Calculated properties

We ran v2-sregTM on Mn₂NiPt₉ (space group P3̄m1, trigonal) (+0.8% biaxial strain in the (0001) plane) and found that its density of states within about 0.4 eV of the Fermi level is 0.918 states/eV per atom, its spin polarisation near the Fermi level is -4.37 % and its largest spin moment on one atom is 3.756 μB.
We ran r2SCAN meta-GGA on CdHg₄Se₂STe₂ (space group Cm, monoclinic) and found that its density is 7.298 g/cm³, its mean distance to the nearest neighbour is 2.660 Å, its lattice constant a is 14.76 Å, its lattice constant b is 4.461 Å, its lattice constant c is 10.86 Å and its β of the conventional cell is 120.1 °.
When Hf₂TiN₂ (space group R3m, rhombohedral) is calculated with PET-MAD-S 1.6 (machine-learned potential), the volume is 13.1 Å³ per atom.
We ran r2SCAN meta-GGA on CaMn₂P₂ (space group P3̄m1, trigonal) (-0.75% uniaxial strain along [0001]) (remark: without LO-TO splitting) and found that its top optical phonon is 360 cm⁻¹.
When TiRhPtIn (space group I4̄m2, tetragonal) (on the lattice of ScRhPtIn) is calculated with vdW-DF-cx, the density of states within about 0.2 eV of the Fermi level is 0.894 states/eV per atom and the mean Fermi velocity is 1.913 10⁵ m/s.
We ran r2SCAN meta-GGA on YN (space group P6₃/mmc, hexagonal) (+4.5% shear strain between [1-100] and [11-20]) and found that its energy relative to the unstrained cell is 2.316 meV/atom and its shear stress is 0.962 GPa.
When YCoSn₂ (space group Cmcm, orthorhombic) is calculated with DFT (PBEsol), the elastic Debye temperature is 288.2 K.
When Sr₂CuZn (space group Amm2, orthorhombic) is calculated with DFT (PBEsol), the calculated band gap is 0.00 eV.
When WMoSe2S2 (space group P1) is calculated with DFT-LDA, the mean electron mass is 0.63 electron masses.
We ran r2SCAN meta-GGA on Be₂Cd₃S₃Se₂ (space group R3m, rhombohedral) and found that its hole mass (harmonic mean over directions) is 0.437 m_e.
We ran DFT (PBEsol) on Si₃GeC₆ (space group Cm, monoclinic) (-0.75% biaxial strain in the (100) plane) (remark: without LO-TO splitting) and found that its top optical phonon is 957 cm⁻¹.
We ran WC on Ag₄Al (space group Immm, orthorhombic) (at 10 GPa) and found that its density of states within about 0.2 eV of the Fermi level is 0.231 states/eV per atom.
We ran r²SCAN+D3(BJ) on LuBrI₂ (space group P2₁/m, monoclinic) and found that its lowest optical phonon at the zone centre (negative if imaginary) is 30.25 cm⁻¹, its mean electronic relative permittivity is 4.131 and its long-wavelength refractive index (mean over directions) is 2.032.
We ran PET-OMat-S (machine-learned potential) on zinc-blende GaN (+2% biaxial strain in the (110) plane) and found that its volume is 12.1 Å³ per atom. Experiment gives unstrained GaN (P63mc) a volume of 11.52 Å³/atom (diffraction).
We ran r2SCAN meta-GGA on Ag₃CuIn₂ (space group Pm, monoclinic) (+2.25% shear strain between [001] and [010]) (remark: without LO-TO splitting) and found that its top optical phonon is 174 cm⁻¹.
When Ti5Nb (space group P6/mmm) is calculated with r2SCAN meta-GGA, the density of states within about 0.4 eV of the Fermi level is 1.149 states/eV per atom and the highest zone-centre vibration of the computed cell is 297.7 cm⁻¹.
When Zn₂Ga₂Sn (space group P3̄m1, trigonal) is calculated with PET-OMat-S (machine-learned potential), the volume is 20.9 Å³ per atom.
When WAlO₄ (space group Cmmm, orthorhombic) is calculated with r2SCAN meta-GGA, the volume is 9.9 Å³ per atom. As measured, WAlO4 (C2/m) has a volume of 9.78 Å³/atom (diffraction).
When Li₇O₂Cl₃ (space group I4/mmm, tetragonal) is calculated with r2SCAN meta-GGA, the calculated smallest direct gap is 5.981 eV.
We ran rVV10 on O1-NiO₂ (space group P3̄m1, trigonal) and found that its lattice constant a is 2.843 Å, its density is 5.025 g/cm³, its mean distance to the nearest neighbour is 1.896 Å and its mean distance from O to its 3 nearest neighbours is 1.896 Å.
We ran DFT (PBEsol) on Ag₂AuTlTiTe₄ (space group P4̄2m, tetragonal) and found that its hole mass (harmonic mean over directions) is 0.387 m_e, its elastic constant C11 is 48.56 GPa, its elastic constant C12 is 31.41 GPa, its elastic constant C13 is 31.65 GPa and its elastic constant C33 is 50.49 GPa.
When BaLaZn₂Ga₂ (space group P3̄m1, trigonal) is calculated with HSE06 hybrid DFT, the bulk modulus is 44 GPa.
We ran LAK on Rb₂CaCl₂I₂ (space group I4/mmm, tetragonal) (at 1.5 GPa) and found that its volume is 35.8 Å³ per atom.
We ran HSE06 hybrid DFT on MgIrAgAl (space group F4̄3m, cubic) and found that its energy of formation is -0.45 eV per atom.
When GaAl4N5 (space group Immm) is calculated with TM, the calculated band gap is 3.37 eV.
When MgNiTh₂N₄ (space group Pmm2, orthorhombic) (+1.5% shear strain between [001] and [100]) is calculated with HSE12s (remark: doubtful), the calculated band gap is 1.72 eV.
When Au2Ge2BiSb (space group Pm) (+0.5% uniaxial strain along [001]) is calculated with HSEsol (remark: doubtful: it relaxed to a cell whose proportions differ from the given one's by over 8%), the density of states within about 0.2 eV of the Fermi level is 0.382 states/eV per atom, the energy relative to the unstrained cell is 0.087 meV/atom and the uniaxial stress, positive in tension is 0.307 GPa.
When Pd2AuIn (space group P4/mmm) is calculated with PET-OMat-S (machine-learned potential), the elastic constant C44 is 63.74 GPa, the Poisson's ratio (Hill average) is 0.342, the longitudinal speed of sound in a polycrystal is 3.957 km/s, the transverse speed of sound in a polycrystal is 1.938 km/s and the elastic Debye temperature is 251.5 K.
We ran PET-OMAD-S (machine-learned potential) on Sc₅Ga₃N₈ (space group Immm, orthorhombic) and found that its bulk modulus is 207 GPa.
When MnMoF6 (space group R-3) is calculated with PBEsol+SOC, the density of states within about 0.2 eV of the Fermi level is 0.783 states/eV per atom, the largest spin moment on one atom is 4.441 μB and the largest orbital moment on one atom, in size is 0.203 μB.
When Al3PSb2 (space group I-4m2) is calculated with DFT (PBEsol), the lowest optical phonon at the zone centre (negative if imaginary) is 57.86 cm⁻¹, the mean lattice thermal conductivity at 300 K is 22.79 W/(m K), the lattice thermal conductivity across the c axis at 300 K is 25.48 W/(m K) and the mean lattice thermal conductivity at 300 K with a single isotope of each element is 23.11 W/(m K).
We ran r2SCAN meta-GGA on Ag2GeTe2S (space group Cmc21) (at 1 GPa) and found that its lattice constant a is 13.10 Å, its lattice constant b is 7.358 Å, its lattice constant c is 6.817 Å, its density is 5.819 g/cm³, its mean distance to the nearest neighbour is 2.456 Å and its shortest distance from Ge to its first shell of neighbours is 2.308 Å.